Mg2 O3 Ta1 in P-3m1, #164; PET-OMat-S (machine-learned potential); single-crystal elastic constant C44 129.9 GPa; ν_VRH 0.227; polycrystalline longitudinal sound velocity 6.757 km/s; transverse acoustic velocity vT in polycrystalline form 4.016 km/s; Debye temperature from elastic wave velocities 614.7 K
wurtzite HgS in P63mc; r2SCAN+D3(BJ); B0 61 GPa; vs experiment: HgS (cinnabar, P3121): bulk modulus = 19.4 GPa (powder, compressibility data)
Ag1 In1 Se1 Te1 in P1, #1, P1-type order, 58% pairs of dissimilar atoms; MACE-MPA-0 (machine-learned potential); transverse acoustic velocity vT in polycrystalline form 1.465 km/s; Debye temperature from elastic wave velocities 154.5 K
α-AgAlO2, +0.75% [11-20] uniaxial strain; SevenNet-l3i5 (machine-learned potential); strain energy per atom 0.474 meV atom⁻¹; axial stress under uniaxial loading (tensile positive) 1.765 GPa
Pb2 S1 Sn1 Te2 in P-3m1, #164; HSE06; calculated energy gap 0.6 eV
O6 Sr3 W1 in C2/m, #12; SevenNet-l3i5 (machine-learned potential) (remark: without LO-TO splitting); maximum zone-center phonon frequency (no LO-TO splitting) 770 cm-1
Bi2MoO6 in I-42m; r2SCAN (remark: doubtful); mh* (harmonic average over directions) 2.768 m₀
L10 PtFe in P4/mmm, +0.8% biaxial strain in the (001) plane; r2SCAN+rVV10 (remark: not the ground state); DOS within ~0.4 eV of EF 0.876 states/eV per atom; largest local magnetic moment (spin contribution) 3.330 Bohr magnetons; strain energy per atom 1.405 meV atom⁻¹; average in-plane normal stress (+ tensile, − compressive) 2.065 GPa; vs experiment: PtFe (P4/mmm): ordered moment = 2.8 μB (for Fe, by neutron diffraction, on a bulk sample)